Sb substituting for Te (next to 1 Ga and 2 In) in a sheet of In2Ga4Te3S3 (16.7% Sb) was studied in r²SCAN, where its computed widest band gap in the vicinity of the Fermi level equals 1.011 eV and its computed occupied-unoccupied gap equals 0.000 eV.
Within OFR2, a neutral H interstitial defect in titanium chromium nitride Ti3CrN4 (Pmmm, No. 47) (32-atom supercell) (remark: doubtful) is found to have a net spin magnetic moment per cell of 8.631 μB.
Within LDA, TiV3In2C2 (P3m1) is found to have a D(E) averaged from about 0.4 eV below to about 0.4 eV above E_F of 0.627 states/eV per atom.
The (10-10) surface of TiNi2Si6 (P-3m1) (12.8 Å film) was studied in r²SCAN, where its D(E) averaged from about 0.2 eV below to about 0.2 eV above E_F equals 0.330 states/eV per atom.
Within r²SCAN, a neutral O monovacancy (site 1 of 2) in actinium zinc manganese oxide Ac2ZnMnO6 (C2/m, No. 12) (30-atom supercell) is found to have a net spin magnetic moment per cell of 9.001 μB and a largest local magnetic moment (spin contribution) of 3.089 μB.
Within HSE06, the (100) surface plane of iron nitride Fe3N2 (Pnma, No. 62) (thickness t = 5.7 Å) is found to have a computed band-gap energy of 0.0 eV.
Within HSE06, Si substituting for N (site 2 of 2) in orthorhombic MgGeN2 (Pna21) (1 in 16) is found to have a computed widest band gap in the vicinity of the Fermi level of 1.506 eV, a computed occupied-unoccupied gap of 1.506 eV, a net spin magnetic moment per cell of 1 μB and a largest local magnetic moment (spin contribution) of 0.282 μB. As measured, MgGeN2 (Pna21) has a band gap of 4.28 eV (film, optical transmittance).
Bi substituting for Ge in Ag2HgGeSSe3 (Cm) (1 in 4) was studied in r2SCAN+rVV10+SOC (remark: doubtful: it includes the strain energy of another functional's geometry), where its substitutional energy equals 1.3 eV.
Within HSE06, Ge on the S site (site 2 of 3) in wurtzite-stannite Cu2CdSiS4 (site fraction 1/16) is found to have a computed widest band gap in the vicinity of the Fermi level of 0.916 eV and a computed occupied-unoccupied gap of 0.639 eV. In experiments on undoped Cu2CdSiS4 (orthorhombic, Pmn21), the band gap is 2.45 eV.
A slab cut parallel to the (010) plane of silver palladium fluoride Ag2PdF4 (thickness: approx. 9 Å, indexing: ordered cell, substitution: H for outermost F) was studied in LDA, where its CBM depth below vacuum equals 5.3 eV.
Cd4Se3S (Amm2) was studied in HSE06, where its volume per atom equals 30 Å³/atom.
intermetallic SrScSn (P4/nmm, No. 129) was studied in HSE06, where its D(E) averaged from about 0.2 eV below to about 0.2 eV above E_F equals 0.987 states/eV per atom.
Within HSE06, a neutral Ca monovacancy (site 2 of 2) in Ca3As2P (P-62m, No. 189) (36-atom supercell) (remark: doubtful: a missing or small moment may come from starting with too little spin, or none) is found to have a computed widest band gap in the vicinity of the Fermi level of 0.467 eV and a computed occupied-unoccupied gap of 0.000 eV.
A neutral Te monovacancy (5-fold site) in hafnium indium telluride Hf2InTe4 (P2/m, No. 10) (28-atom supercell) was studied in BEEF-vdW, where its D(E) averaged from about 0.4 eV below to about 0.4 eV above E_F equals 0.450 states/eV per atom.
A neutral H interstitial defect in Sn3Si5C2Ge6 (P1, No. 1) (relative to the pure elements, supercell of 32 atoms) was studied in PET-OMat-S (machine-learned potential), where its formation energy equals -0.9 eV.
Within HSE06, ZrRhAs (F-43m) is found to have a Voigt–Reuss–Hill shear modulus of 68.02 GPa, a VRH-averaged elastic modulus E of 179.7 GPa, a C11 of 237.0 GPa, a C12 of 131.9 GPa, a C44 of 80.83 GPa and a ν (Hill average) of 0.321.
Within LDA, Zn on the Al site (site 1 of 4) in intermetallic Co5Cu2Al7 (P4/mmm, No. 123) (14.3% Zn doping) is found to have a D(E) averaged from about 0.4 eV below to about 0.4 eV above E_F of 0.420 states/eV per atom.
An ultrathin sheet of titanium telluride TiTe2 (P6_3mc, No. 186) (3L) was studied in rVV10, where its cleavage energy E_cl equals 0.5 J/m^2.
Within HSE06, Ru substituting for Sn in ilmenite CdSnO3 (R-3) (1 in 8) (remark: doubtful: it includes the strain energy of another functional's geometry) is found to have a substitutional energy of 2.3 eV.
A neutral Pd interstitial in Ir2PdZn4 (I4/mmm) (28-atom cell) was studied in r2SCAN+D3(BJ)-ATM+SOC, where its D(E) averaged from about 0.4 eV below to about 0.4 eV above E_F equals 0.273 states/eV per atom.
Within PBEsol, the (100) surface plane of intermetallic MgHf2Ni2 (P4/mbm, No. 127) (thickness t = 14.4 Å) is found to have a D(E) averaged from about 0.2 eV below to about 0.2 eV above E_F of 0.772 states/eV per atom.
Within HSE06, Rb2PdSSe (Cm, No. 8) is found to have a computed band-gap energy of 2.1 eV.
intermetallic Zr8Pt2In3Ga3 (I4/mmm, No. 139) was studied in HSE06, where its enthalpy of formation equals -0.6 eV/atom.
Within HSE06, In on the Pd site (4-fold site) in zirconium palladium silicide ZrPd6Si4 (P-6m2, No. 187) (site fraction 1/18) is found to have a D(E) averaged from about 0.4 eV below to about 0.4 eV above E_F of 0.282 states/eV per atom.
Within PBEsol, Zn on the Ga site in thallium gallium oxide TlGaO2 (C2/m, No. 12) (site fraction 1/6) is found to have a computed widest band gap in the vicinity of the Fermi level of 1.262 eV and a computed occupied-unoccupied gap of 0.000 eV.
The (010) surface plane of CsHO (Pnma, No. 62) (thickness t = 8.6 Å) was studied in PBEsol, where its surface formation energy equals 0.3 J/m^2.
Cd on the Mg site (10-fold site) in intermetallic BaMg8Al4 (I4/mmm, No. 139) (site fraction 1/32) was studied in PBEsol, where its substitutional energy equals -0.2 eV.
intermetallic Ti4PbSn (Amm2, No. 38) was studied in r²SCAN, where its D(E) averaged from about 0.4 eV below to about 0.4 eV above E_F equals 0.848 states/eV per atom.
Within PBEsol, a neutral H interstitial defect in manganese fluoride MnF2 (Pbcn, No. 60) (24-atom supercell) is found to have a computed widest band gap in the vicinity of the Fermi level of 0.944 eV and a computed occupied-unoccupied gap of 0.944 eV. As measured, undoped MnF2 (rutile, P42/mnm) has a band gap of 9.0 eV.
Within r²SCAN, Zr2TiIr2RhIn3 (Amm2, No. 38) is found to have an average nearest-neighbor distance around Ti (CN = 13) of 3.001 Å.
The (001) surface plane of titanium tantalum boride TiTaB3 (Cmcm, No. 63) (thickness t = 7.7 Å) was studied in HSE06, where its D(E) averaged from about 0.2 eV below to about 0.2 eV above E_F equals 0.290 states/eV per atom.
Within r2SCAN+D3(BJ), the (001) surface plane of potassium cadmium tin sulfide K2CdSnS4 (I-42m, No. 121) (thickness t = 10.1 Å) is found to have a valence band maximum below the vacuum level of 6.1 eV.